| Crystal | Space group | Case | measured | Functional | Theoretical smallest valence-to-conduction band gap at the same k-point [eV] |
|---|---|---|---|---|---|
| AuNCO | Cmcm | on the lattice of AgNCO | - | HSE06+D3(BJ) | 2.113 |
| strontium thioaluminate | I422 | on the lattice of BaAl2S4 | - | DFT-HSE06 | 4.854 |
| SnSi<sub>5</sub> | I-4m2 | - | - | GW (G₀W₀@HSE06) | 1.000 |
| RhScBr<sub>6</sub> | C2 | on the lattice of RhAlBr6 | - | DFT (LDA) | 1.500 |
| monoclinic gallia | - | -4.5% biaxial strain in the (001) plane | unstrained Ga2O3 (β, monoclinic, C2/m): smallest direct gap 4.76 eV | DFT-HSE06 | 4.511 |
| GeSc<sub>2</sub>Se<sub>4</sub> | R3m | - | - | DFT-HSE06 | 1.356 |
| lithium metaaluminate | P3m1 | - | - | DFT-HSE06 | 7.584 |
| Al<sub>3</sub>PAsSb | C222<sub>1</sub> | at 4.5 GPa | - | DFT-HSE06 | 1.760 |
| ordered Ba<sub>0.25</sub>Sr<sub>0.75</sub>O | Pm-3m | +1% biaxial strain in the (001) plane | - | DFT-PBEsol | 2.239 |
| Sc<sub>2</sub>AlN<sub>3</sub> | I4/mmm | +1.5% uniaxial strain along [001] | - | DFT-PBEsol | 0.294 |
| ZnGaNO | Pmc21 | - | - | revPBE0 | 3.376 |
| magnesium antimonide | P-3m1 | +0.5% uniaxial strain along [0001] | - | PBE0 | 2.359 |
| HfZrTi<sub>2</sub>S<sub>8</sub> | P3m1 | -3% uniaxial strain along [11-20], other dimensions held | - | MGGAC | 0.817 |
| Rb<sub>3</sub>YCl<sub>6</sub> | R-3 | - | - | DFT-PBEsol | 5.283 |
| 1T-hafnium disulphide | P-3m1 | +3% uniaxial strain along [1-100], other dimensions held | - | HSE06+D3(BJ) | 2.655 |
| RbLiSnCl6 | P312 | -0.8% biaxial strain in the (0001) plane | - | DFT-PBEsol | 3.039 |
| CsCd<sub>4</sub>As<sub>3</sub> | P4/mmm | - | - | evGW0@r2SCAN | 0.661 |
| RbC | P-62m | - | - | DFT-r2SCAN | 3.796 |
| B3P2Sb | Imm2 | - | - | DFT (LDA) | 0.804 |
| Ag2Ga2SeSTe2 | No. 5 | -0.5% biaxial strain in the (001) plane | - | rMGGAC | 1.764 |
| GaAl<sub>2</sub>N<sub>3</sub> | Cmc2<sub>1</sub> | - | GaAl2N3 (alloy, P63mc): band gap 4.87 eV (film, optical transmittance and reflectance) | evGW0@r2SCAN | 5.474 |
| RbMg4Sb3 | P4/mmm | at 2 GPa | - | vdW-DF2 | 0.985 |
| KIrS<sub>2</sub> | P-3m1 | - | - | DD-r2SCANH | 2.550 |
| MgCd<sub>2</sub>S<sub>3</sub> | P-3m1 | -1.5% biaxial strain in the (0001) plane | - | r2SCANh | 2.586 |